Calculated properties

* Rb2Na2SeTe [P4mm]: PBEsol static permittivity 8.9
* TiTaWMo [Pm]: PBEsol lowest optical phonon at the zone centre (negative if imaginary) 125.9 cm⁻¹, electron-phonon coupling constant λ 0.573, electrons' mean free path at 300 K 4.779 nm
* Sc2N [P6_3mc]: PBEsol calculated band gap 0.00 eV
* CaPtCuGe2 [I-4m2]: PBEsol bulk modulus 98 GPa
* Li2Bi2O2SSe [P4mm]: HSE06+D3(BJ) calculated band gap 2.12 eV
* Ca2SbH [P4/nmm]: HSE06 calculated band gap 0.99 eV
* AuCu [Pm-3m]: PBEsol+SOC volume 14.1 Å³/atom; vs experiment: AuCu (P4/mmm): volume 14.39 Å³/atom (diffraction)
* HgZn4Te5 [R3m], -1.5% uniaxial strain along [1-100]: MACE-MPA-0 (machine-learned potential) energy relative to the unstrained cell 1.092 meV/atom, uniaxial stress, positive in tension -0.740 GPa
* CaCuAl4Ge2 [R-3m]: PET-OMat-S (machine-learned potential) elastic constant C44 38.37 GPa, Poisson's ratio (Hill average) 0.247, longitudinal speed of sound in a polycrystal 5.570 km/s, transverse speed of sound in a polycrystal 3.229 km/s, elastic Debye temperature 395.6 K
* In2PAs [P2_1/m]: r²SCAN bulk modulus 56 GPa
* 2H-AlN: optB88-vdW volume 10.5 Å³/atom; vs experiment: volume 10.43 Å³/atom (diffraction)
* zinc-blende ZnSe, +3% uniaxial strain along [001], other dimensions held: PBEsol (remark: doubtful) static permittivity 10.8; vs experiment: unstrained ZnSe (zincblende, F-43m): static permittivity 9.2
* MgZn2Se3 [Cmc2_1]: DSH calculated band gap 3.51 eV
* Ti4C2GeCd [P-6m2]: r²SCAN phonon-limited resistivity at 300 K 19.7 μΩ cm
* HfZr5N6 [P-6m2]: HSE06 energy of formation -1.80 eV/atom
* GaAl5P5Sb [P3m1]: PBEsol (remark: without LO-TO splitting) top optical phonon 450 cm-1